Simulation summary

When Na2In2GeSe6 (Cc) is measured, the band gap is 2.47 eV (powder, UV-vis-NIR diffuse reflectance). Calculations on Na2In2GeSe6 (Cc) with hybrid DFT (HSE06) yield a calculated Eg^dir of 2.39 eV.
With Boltzmann equation in r2SCAN, we obtain for InMoO3 (P-1) (temperature: 300) (remark: without scattering by spins) a BTE-calculated mean phonon thermal conductivity κph at 300 K using the r²SCAN functional of 3.37 W/m·K, a lowest directional κL at 300 K (r2SCAN, phonon BTE) of 2.46 W/m·K and a lattice thermal conductivity anisotropy ratio κ_max/κ_min at 300 K (BTE, r2SCAN) of 1.63.
With r2SCAN+rVV10, we obtain for Y2GeTe4 (C2/m) a total magnetic moment per atom of 0.00 Bohr magnetons per atom.
Calculations on the (0001) surface of ilmenite-type zinc metatitanate (R-3) with DFT (r2SCAN) yield a surface energy γ of 0.73 J/m^2.